First-principles data

Experimentally, GaSb (F-43m) has a shear modulus of 34.2 GPa (isotropic average of measured elastic constants), a Young's modulus of 76 GPa (cubic, 298 K), a Poisson's ratio of 0.3 (sphalerite), a C11 of 88.39 GPa (single crystal, 298 K) and a C12 of 40.23 GPa (cubic). With PBE0, we obtain for GaSb an isotropic modulus of rigidity of 36.5 GPa, a Young's modulus (isotropic average) of 89.7 GPa, a polycrystalline Poisson's ratio ν of 0.228, an elastic tensor component C<sub>11</sub> of 88.8 GPa, an elastic tensor component C<sub>12</sub> of 37.9 GPa and an elastic tensor component C<sub>13</sub> of 37.9 GPa.